First-principles data

With DFT-PBE, we obtain for Nb₉C₈S₂ [P3̄m1] a mass per unit volume of 6.76 g/cm3, a ΔE vs. competing phases of 30 meV atom⁻¹, a cohesive energy E_c of 7.57 eV per atom and a Fermi-level density of states of 0.38 per eV per atom.
Calculations on Cs₂MnCrO₄ [I4̄] with r2SCAN+rVV10 yield an atomic volume of 18.3 Å^3/atom.
Calculations on UPdGa₅ [P4/mmm] with DFT-r2SCAN yield an atomic volume of 18.4 Å^3/atom.
Calculations on SrCoMnThO₆ [P1̄] with r2SCAN+U yield a magnetic moment per atom of 0.60 μ_B/atom.
Calculations on RbCoO₂ [I4̄2d] with r2SCAN+U yield an atomic volume of 16.1 Å^3/atom.
With DFT-r2SCAN, we obtain for CaAu₂Ga₂ [P4/nmm] a magnetic moment per atom of 0.00 μ_B/atom.
Calculations on LiSrMg₃Bi₃ [R3m] with HSEsol yield a magnetic moment per atom of 0.00 μ_B/atom.
With r2SCAN+U, we obtain for FeGeO₃ [P1] an atomic volume of 10.2 Å^3/atom. As measured, FeGeO3 (C2/c) has a volume of 11.41 Å³/atom (diffraction).
With DFT-HSE06, we obtain for TlCdCl3 [Pnma] a theoretical E_g (direct) of 4.38 eV.
Calculations on Rb2OsO4 [P-62m] with DFT-HSE06 yield a largest site-resolved magnetic moment of 0.72 μ_B and a magnetization of 0.00 T.
Calculations on NaLi5B2N4 [Cmmm] with DFT-r2SCAN yield a mass per unit volume of 1.88 g/cm3, a ΔE vs. competing phases of 29 meV atom⁻¹ and a cohesive energy E_c of 4.27 eV per atom.
Calculations on Sc₆ReO₁₂ [R3̄] with DFT-r2SCAN yield a mass per unit volume of 5.01 g/cm3, a ΔE vs. competing phases of 14 meV atom⁻¹ and a cohesive energy E_c of 6.87 eV per atom.